Calculated properties

Sn4Pb2Se5Te in P3m1 | DFT-HSE06 (remark: doubtful: it includes the strain energy of another functional's geometry) | formation energy: -0.44 eV/atom
hexagonal WO3 in P6/mmm | DFT (LDA) | mean atomic volume: 14.7 Å3/atom [experiment: volume 14.99 Å³/atom (diffraction)]
ZnVNb2 in P4/mmm | MACE-MPA-0 (machine-learned potential) (remark: without LO-TO splitting) | highest Γ-point phonon frequency: 170 cm-1
Al2TaHf in Cmmm | PET-OMAD-S (machine-learned potential) | bulk modulus: 131 GPa
Sn3CuBa in I4mm | AM05 | bulk modulus: 54 GPa
Ba4TeSI2 in P2/m | DFT-PBEsol | lowest Γ-point phonon frequency excluding acoustic modes (imaginary reported as negative): 44.02 cm-1
LaAcK2Te4 in P2/m | DFT-r2SCAN | calculated E_gap: 2.10 eV
Ti3ZrN4O2 in Cm | MS-B86bl | calculated E_gap: 0.66 eV
LiTlS in P3m1, +1.12% shear strain between [0001] and [1-100] | DFT-HSE06 | calculated minimum direct band gap: 2.597 eV
LaKSSe in R3m | PET-OMat-S (machine-learned potential) | formation energy: -1.87 eV/atom
In2MgGeN4 in I-4 | DFT-r2SCAN | ρ: 5.864 g/cm³ | average nearest-neighbor distance ⟨dNN⟩: 1.975 Å | length of lattice vector a: 4.767 Å | lattice parameter c: 9.537 Å | mean In-site bond distance (CN = 4): 2.165 Å
Ba3Au2Zn2As4 in P-3m1, +3% uniaxial strain along [1-100], other dimensions held | BEEF-vdW | lowest Γ-point phonon frequency excluding acoustic modes (imaginary reported as negative): 31.68 cm-1